DFT results

hübnerite (MnWO4) by HSE06+D3 (remark: D3 may have made this false; near a switch in D3) -> bulk modulus B0 146 GPa; vs observed: bulk modulus = 131 GPa (single crystal, high-pressure single-crystal diffraction of Macavei and Schulz)